Calculated properties

r2SCAN+D3(BJ) run on CdSbGaS4 (space group C2, monoclinic) finished: computed energy band gap = 0.94 eV
GW (G₀W₀@PBE) run on β-gallium oxide (space group C2/m, monoclinic) finished: computed energy band gap = 3.70 eV [lab value: band gap 4.6 eV (β)]
HSEsol run on CdHgTe2 (space group Pmn21), (100) surface, 9.2 Å film finished: computed energy band gap = 1.86 eV
PBE run on Ni3Ga2Sn2 (space group C2/m, monoclinic), (001)-oriented surface, 9.8 Å thick finished: computed energy band gap = 0.00 eV
HSE06 run on TiBr2Cl2 (space group C2) finished: computed energy band gap = 2.89 eV
PBEsol run on InYAl2N4 (space group P3m1), (11-20) surface, 6.8 Å film finished: computed energy band gap = 1.49 eV
revPBE run on MgScAlO4 (space group R3m), (11-20) surface, 8.2 Å film finished: computed energy band gap = 3.83 eV
PBE0@PBE run on rocksalt rubidium chloride, (001)-oriented surface, 13.1 Å thick finished: computed energy band gap = 6.81 eV [lab value: bulk RbCl (NaCl structure, Fm-3m): band gap 8.5 eV]
PBE0@PBE run on tantalum pentoxide (Ta2O5) (space group Cmmm, orthorhombic) finished: computed energy band gap = 4.60 eV [lab value: Ta2O5 (Amm2): band gap 4.0 eV (powder, diffuse reflectance)]
RPBE+D3 run on Sn2SeSTe2, two-dimensional structure finished: computed energy band gap = 0.00 eV
r2SCAN run on indium oxide (In2O3) (space group C2/m, monoclinic), (100)-oriented surface, 11.6 Å thick finished: computed energy band gap = 1.24 eV [lab value: In2O3 (Ia-3): optical gap 3.75 eV (direct, undoped)]
PBE run on L12 Zr3Al finished: computed energy band gap = 0.00 eV [lab value: band gap 0 eV (a metal, no gap)]
PBEsol run on lithium (Li), (0001) slab, ≈10 Å thick, Li → Ag substitution at the outermost Li sites finished: computed energy band gap = 0.00 eV
PBE run on titanium dioxide-B finished: computed energy band gap = 2.80 eV [lab value: band gap 3.0 eV (TiO2 (B), n-type)]
PBE run on halite (sodium chloride), (110)-oriented surface, 10.0 Å thick finished: computed energy band gap = 4.23 eV [lab value: bulk NaCl (Fm-3m): band gap 9.0 eV (approximate, optical absorption)]
PBE run on Ge5Si (space group Imm2), (100) surface, 8.1 Å film, hydrogen-capped finished: computed energy band gap = 1.04 eV
revPBE run on IrMoO5 (space group Amm2, orthorhombic), (010)-oriented surface, 3.9 Å thick finished: computed energy band gap = 0.00 eV
SCAN run on NbSeTe (space group P63mc, hexagonal), two-dimensional structure, 3-layer stack finished: computed energy band gap = 0.00 eV
PBE+D3 run on cubic lutetium dihydride, (111)-oriented surface, 8.7 Å thick finished: computed energy band gap = 0.00 eV [lab value: bulk LuH2 (cubic fluorite, Fm-3m): band gap 0 eV (metallic, no gap)]
r2SCAN+rVV10 run on MgHg4Te5 (space group I-4m2, tetragonal), (100)-oriented surface, 9.2 Å thick finished: computed energy band gap = 1.05 eV
rev-vdW-DF2 run on Sn2BiSb3Te8 (space group Pm, monoclinic) finished: computed energy band gap = 0.15 eV
RPBE run on hexagonal-diamond germanium, (0001)-oriented surface, H-terminated 16.7 Å slab finished: computed energy band gap = 0.00 eV
r2SCAN+D3(BJ) run on indium antimonide (InSb) (space group Pmmn, orthorhombic), (010)-oriented surface, 6.1 Å thick finished: computed energy band gap = 0.00 eV [lab value: bulk InSb (zincblende, F-43m): band gap 0.18 eV (298 K)]
SCAN run on C54 titanium digermanide (space group Fddd, orthorhombic), (010)-oriented surface, 10.7 Å thick finished: computed energy band gap = 0.00 eV [lab value: bulk TiGe2 (Fddd): band gap 0 eV (metallic, no gap)]